Computed values

1. IrCo$_{2}$ (P-3m1), (0001)-plane biaxial strain: +1.6%: PBEsol volume 12.2 Å³ per atom
2. MgZn$_{3}$Hg$_{2}$Te$_{6}$ (C2), (001)-plane biaxial strain: +1.6%: HSE06 computed smallest direct gap 1.349 eV, energy relative to the unstrained cell 2.453 meV/atom, mean in-plane stress, positive in tension 0.794 GPa
3. C$_{2}$N$_{2}$Se (Pbca), with the lattice vectors of C$_{2}$N$_{2}$S: HSE06+D3(BJ) computed smallest direct gap 4.506 eV, hole mass (harmonic mean over directions) 1.682 m_e
4. TmFeRhPb$_{4}$ (Pnma): PBE (remark: 4f levels left out) computed gap between filled and empty bands at the mesh's k-points, which can be wider than the band gap (0 if under 0.1 eV) 0.00 eV
5. A15 V$_{3}$Si: PBEsol volume 12.7 Å³ per atom; vs expt.: volume 13.24 Å³/atom (diffraction)
6. S (P2$_{1}$/c), under biaxial strain of -3.6% in the (100) plane, other dimensions fixed: rev-vdW-DF2 computed smallest direct gap 2.076 eV
7. RbAlSbH (P6$_{3}$mc): HSEsol computed smallest direct gap 2.508 eV, hole mass (harmonic mean over directions) 0.274 m_e
8. cubic CaSiO$_{3}$ perovskite, -3% [001] uniaxial strain: PET-OMat-S (machine-learned potential) energy relative to the unstrained cell 7.205 meV/atom, uniaxial stress, positive in tension -8.407 GPa
9. Pb$_{2}$Sn$_{2}$S$_{3}$Se (R-3m): PET-OMAD-S (machine-learned potential) (remark: without LO-TO splitting) highest zone-center phonon 217 cm⁻¹
10. Zr$_{3}$VSb$_{2}$As$_{2}$ (P-6m2): SevenNet-0 (machine-learned potential) lowest optical phonon at the zone centre (negative if imaginary) 34.23 cm⁻¹
11. Sc2In2Al3N7 (Cm): DD-RSH-CAM computed smallest direct gap 3.870 eV
12. C$_{5}$H$_{8}$N$_{4}$O$_{4}$ (Cc), under an applied pressure of 6 GPa: r2SCAN+D4 hole mass (harmonic mean over directions) 2.310 m_e
13. C$_{14}$H$_{12}$O$_{8}$S$_{4}$ (P-1), under an applied pressure of 4.5 GPa: rVV10 volume 9.1 Å³ per atom; vs expt.: C14H12O8S4 (P-1) at ambient pressure: volume 11.43 Å³/atom (100 K, diffraction)
14. ordered Sn$_{0.5}$Ge$_{0.5}$O$_{2}$ (Cmmm): LDA (remark: doubtful: it includes the strain energy of another functional's geometry) formation energy -1.99 eV per atom
15. Nb$_{5}$Sb (Cmmm), with the lattice vectors of Nb$_{5}$Bi: r2SCAN mean distance to the nearest neighbour 2.882 Å, mean distance from the Sb site to its 14 nearest neighbours 3.113 Å
16. Pt2In3 (P-3m1), -4.5% uniaxial strain along [0001]: PET-OMAD-S (machine-learned potential) volume 19.5 Å³ per atom
17. SrRh2SiGe (I4mm): SCAN (remark: doubtful: it includes the strain energy of another functional's geometry) energy relative to the Cm structure -1.69 meV/atom
18. NaScS$_{2}$ (R-3m), -1.5% [11-20] uniaxial strain: PBEsol computed smallest direct gap 2.279 eV
19. C$_{22}$H$_{15}$I$_{2}$O$_{6}$P (P1): PBEsol+D3(BJ) (remark: doubtful: it includes the strain energy of another functional's geometry) formation energy -0.20 eV per atom
20. Cd$_{3}$AsCl$_{3}$ (Pm): PBEsol+D3(BJ) computed smallest direct gap 0.799 eV
21. RuPtCu2Al2 (Fmm2): HSE06 density of states within about 0.2 eV of the Fermi level 0.343 states/eV per atom
22. RbMgAuTe$_{2}$ (Cmme): r2SCAN (remark: doubtful) electron effective mass 0.36 electron masses
23. MgCd$_{4}$Zn$_{3}$Te$_{8}$ (P3m1): PBEsol+D3(BJ) computed smallest direct gap 0.631 eV
24. CaAg2Si2 (I4/mmm), +2.4% biaxial strain in the (100) plane: HSE06 volume 19.8 Å³ per atom
25. AuCl$_{3}$ (P2$_{1}$/c): evGW0@PBEsol computed band gap 3.22 eV
26. LaTaSbO6 (P312), on the lattice of LaRuSbO6: CHGNet 0.3.0 (machine-learned potential) shear modulus (Hill average) 25.52 GPa, Young's modulus (Hill average) 71.72 GPa, elastic constant C11 191.3 GPa, elastic constant C12 135.0 GPa, elastic constant C13 107.9 GPa, elastic constant C33 121.4 GPa
27. Pt$_{3}$Mg$_{7}$ (Im-3m): r2SCAN (remark: doubtful) density of states within about 0.4 eV of the Fermi level 0.334 states/eV per atom
28. Cu$_{7}$Pd$_{2}$ (P-31m): PBEsol computed band gap 0.00 eV
29. NiAgPd$_{2}$In$_{2}$ (P3m1), (11-20)-plane biaxial strain: +2%: HISS computed band gap 0.00 eV
30. URu4B (P6/mmm): LDA magnetic moment 0.12 μB per atom
31. Fe$_{6}$Ga$_{2}$N (P4/mmm), (001)-plane biaxial strain: +2.4%: TM magnetic moment 1.21 μB per atom
32. β-TeO$_{2}$ (Pbca), under an applied pressure of 2 GPa: vdW-DF2 computed smallest direct gap 2.381 eV; vs expt.: TeO2 (Pbca) at ambient pressure: optical gap 3.7 eV (optical absorption)